Crystal  Symmetry  System  Method  Result  experiment
HfZr3O8  P1  -  PBEsol  mean electronic relative permittivity 5.220; long-wavelength refractive index (mean over directions) 2.285  -
InGa3P2Sb2  Pm  uniaxial strain ∥ [100]: -4.5%  r2SCAN+SOC  volume 24.9 Å³/atom  -
chalcopyrite ZnGeSb2  I-42d  -3% biaxial strain in the (001) plane  r2SCAN  energy relative to the unstrained cell 14.77 meV/atom; mean in-plane stress, positive in tension -2.884 GPa  -
Hf3TiGa4Sb4  I4mm  -  PBEsol  volume 20.2 Å³/atom  -
Ta2NbB4  Immm  -  mBEEF  volume 10.2 Å³/atom  -
Ga6N5As  P31m  -  PBEsol  formation energy -0.40 eV/atom  -
4H-SnS2  P63mc  applied [1-100]–[0001] shear of +3.38%  LDA  energy relative to the unstrained cell 0.926 meV/atom; shear stress 0.378 GPa  -
La2PtCu  Amm2  -3.6% biaxial strain in the (100) plane  r2SCAN  volume 24.6 Å³/atom  -
Zr3CuZn2  P4/mmm  on the lattice of Ti3CuZn2  HSE06  lowest optical phonon at the zone centre (negative if imaginary) 100.8 cm⁻¹  -
Ti6O  Cmmm  -  r2SCAN  volume 14.9 Å³/atom  Ti6O (P-31m): volume = 15.43 Å³/atom (diffraction)
ScInN2  P3m1  uniaxial strain ∥ [1-100]: -1.5%  HSE06  calculated smallest direct gap 2.394 eV  -
Ti2WMoS2Se6  Pmm2  biaxial ε∥ = +1%, (010) plane  r2SCAN+D3(BJ)  density of states within about 0.4 eV of the Fermi level 0.491 states/eV per atom; energy relative to the unstrained cell 2.546 meV/atom; mean in-plane stress, positive in tension 1.920 GPa  -
TiIrAl2  Cmmm  -  HSE06  density of states within about 0.4 eV of the Fermi level 0.441 states/eV per atom; highest zone-centre vibration of the computed cell 393.8 cm⁻¹  -
Fe6ZnSi  P4/mmm  on the lattice of Fe6SnSi  PET-OMat-S (machine-learned potential)  lowest optical phonon at the zone centre (negative if imaginary) 82.31 cm⁻¹  -
In3AlP2Sb2  Cm  -  PBEsol  formation energy -0.14 eV/atom  -
CaPbF6  R-3  -  r2SCAN  calculated band gap 4.55 eV  -
CaMgGe  P4/nmm  -  HSEsol  volume 23.2 Å³/atom  -
ScWV4  F-43m  -  PBEsol  bulk modulus 178 GPa  -
Ga2SiO5  Cmcm  -  HSE06  calculated smallest direct gap 5.587 eV  -
Cu4Sn2Se3STe2  P1  -  PBEsol  formation energy -0.20 eV/atom  -
Sn2GeSi5  Cmm2  -  PBEsol  lowest optical phonon at the zone centre (negative if imaginary) 60.94 cm⁻¹  -
In6PSb5  C222  -  PET-MAD-S 1.6+D3(BJ) (machine-learned potential)  volume 32.7 Å³/atom  -
CaNi2P2  I4/mmm  -  HSE06  lowest optical phonon at the zone centre (negative if imaginary) 136.7 cm⁻¹  -
Ta2Nb  I4/mmm  -  PET-MAD-S 1.6 (machine-learned potential)  shear modulus (Hill average) 27.84 GPa; Young's modulus (Hill average) 77.74 GPa; elastic constant C11 152.6 GPa; elastic constant C12 111.0 GPa; elastic constant C13 112.0 GPa; elastic constant C33 149.2 GPa  -